Computed values

With HSE, we obtain for Y₅O₇ [C2/m] a mean atomic volume of 13.6 Å³ per atom.
Calculations on sulfur [P2₁/c] (-1.2% uniaxial strain parallel to [001]) with HSE06+D3 yield a calculated band gap of 3.52 eV. Experimentally, unstrained S (Fddd) has a band gap of 2.5 eV.
Calculations on carbon dioxide [Cmce] with RPA@r2SCAN yield a formation enthalpy of -1.37 eV atom⁻¹.
Calculations on Pt2Co7Ni [P3m1] (at 20 GPa) with GGA-PBEsol yield a net spin moment of 1.26 μ_B/atom.
With GGA-PBEsol, we obtain for Sc₅In₃ [Cmmm] a density of states within about 0.2 eV of the Fermi energy of 1.331 states/eV per atom, a modulus of rigidity (Hill average) of 26.19 GPa, an E_VRH of 69.85 GPa, a polycrystalline Poisson's ratio ν (Hill average) of 0.333, a longitudinal sound velocity v_l (polycrystalline) of 4.433 km s⁻¹ and a transverse sound velocity v_t of the polycrystalline aggregate of 2.216 km s⁻¹.
Calculations on ScHfSb [P4/nmm] with revTPSS yield a density of states within about 0.2 eV of the Fermi energy of 0.828 states/eV per atom.
Calculations on PbZnTe2 [P4/mmm] with MACE-MPA-0 (machine-learned potential) yield a mean atomic volume of 30.5 Å³ per atom.
With GGA-PBEsol, we obtain for MgCoGa [P4/nmm] a formation enthalpy of -0.20 eV atom⁻¹.
Calculations on AgLi₂IrH₆ [P-3m1] (+1% (0001) biaxial strain) with HSEsol yield a calculated band gap of 3.00 eV.
Calculations on Al3B5P5As3 [P3m1] with r²SCAN yield a mean atomic volume of 15.6 Å³ per atom.
With TPSS, we obtain for InBi [P-6m2] a formation enthalpy of 0.03 eV atom⁻¹.
Calculations on TaPt₆Pb [Amm2] (+0.5% (100) biaxial strain) with EAM (force field) (remark: doubtful: it relaxed to a cell whose proportions differ from the given one's by over 8%) yield a mean atomic volume of 17.9 Å³ per atom.
With r2SCAN+D3(BJ), we obtain for β-lead(II) oxide [Pbcm] (-0.8% uniaxial strain parallel to [001]) a mean atomic volume of 19.4 Å³ per atom. In experiments on unstrained PbO (Pbcm), the volume is 19.22 Å³/atom (diffraction).
Calculations on Pt₃TiTeSe₇ [P3m1] (under 1 GPa) with HSEsol yield a calculated band gap of 0.00 eV.
With PET-MAD-S 1.6 (machine-learned potential), we obtain for Sc2Ag2Cu2MgIn [P-4m2] (remark: without LO-TO splitting) a top zone-centre optical mode of 252 cm^-1.
Calculations on BaCuAlH₆ [F-43m] with PET-MAD-S 1.6 (machine-learned potential) yield a mean atomic volume of 11.7 Å³ per atom.